DFT results

Calculations on CuSnSeS2 (C2/m) (on the lattice of PdSnSeS2) with r²SCAN+rVV10 (remark: without LO-TO splitting) yield a maximum zone-center phonon frequency (no LO-TO splitting) of 365 cm-1.
With PET-OMAD-S+D3(BJ) (machine-learned potential), we obtain for tetragonal rutile O2Sn (+1% biaxial strain in the (100) plane) (remark: without LO-TO splitting) a maximum zone-center phonon frequency (no LO-TO splitting) of 735 cm-1. In the lab, unstrained O2Sn (rutile, P42/mnm) shows a highest zone-centre phonon of 779.5 cm⁻¹ (powder, 80 K, Raman spectroscopy).
With r²SCAN, we obtain for cubic IrMgRuTi (F-43m, cubic) (remark: without LO-TO splitting) a maximum zone-center phonon frequency (no LO-TO splitting) of 346 cm-1.
With GGA-PBEsol, we obtain for tetragonal K2Rb2SSe (P4mm, tetragonal) (remark: without LO-TO splitting) a maximum zone-center phonon frequency (no LO-TO splitting) of 193 cm-1.
Calculations on rhombohedral GaN2Sc (R-3m, rhombohedral) with r²SCAN (remark: without LO-TO splitting) yield a maximum zone-center phonon frequency (no LO-TO splitting) of 658 cm-1.
With r²SCAN, we obtain for trigonal Hg5PbS2Te4 (P3m1, trigonal) (on the lattice of CdHg5S2Te4) (remark: without LO-TO splitting) a maximum zone-center phonon frequency (no LO-TO splitting) of 257 cm-1.
With SevenNet-0 (machine-learned potential), we obtain for tetragonal AuCa4Cu (I422, tetragonal) (+2% biaxial strain in the (001) plane, other dimensions held) (remark: without LO-TO splitting) a maximum zone-center phonon frequency (no LO-TO splitting) of 151 cm-1.
With HSE, we obtain for VPd2Au (P4/mmm) (+0.75% uniaxial strain along [100]) (remark: without LO-TO splitting) a maximum zone-center phonon frequency (no LO-TO splitting) of 263 cm-1.
Calculations on rhombohedral CdPb2S5Sn2 (R-3m, rhombohedral) with r²SCAN (remark: without LO-TO splitting) yield a maximum zone-center phonon frequency (no LO-TO splitting) of 242 cm-1.
Calculations on cubic S8SnSr6 (Fm-3m, cubic) with GGA-PBEsol (remark: without LO-TO splitting) yield a maximum zone-center phonon frequency (no LO-TO splitting) of 258 cm-1.
Calculations on KIrTe2 (P-3m1) with r²SCAN (remark: without LO-TO splitting) yield a maximum zone-center phonon frequency (no LO-TO splitting) of 180 cm-1.
With rigid-ion Morse (force field), we obtain for cubic BaO4Sr3 (Pm-3m, cubic) (+1% biaxial strain in the (001) plane) (remark: without LO-TO splitting) a maximum zone-center phonon frequency (no LO-TO splitting) of 447 cm-1.
Calculations on orthorhombic Ge4Lu2Mn3Ni (C222, orthorhombic) with MACE-MPA-0 (machine-learned potential) (remark: without LO-TO splitting) yield a maximum zone-center phonon frequency (no LO-TO splitting) of 255 cm-1.
Calculations on rhombohedral AlN4Sc2Y (R-3m, rhombohedral) (at 6 GPa) with GGA-PBEsol (remark: without LO-TO splitting) yield a maximum zone-center phonon frequency (no LO-TO splitting) of 683 cm-1.
With MACE-MPA-0 (machine-learned potential), we obtain for monoclinic NiSiZr2 (P21/m, monoclinic) (remark: without LO-TO splitting) a maximum zone-center phonon frequency (no LO-TO splitting) of 307 cm-1.
Calculations on monoclinic AsOsSe (P21/c, monoclinic) with HSE (remark: without LO-TO splitting) yield a maximum zone-center phonon frequency (no LO-TO splitting) of 320 cm-1.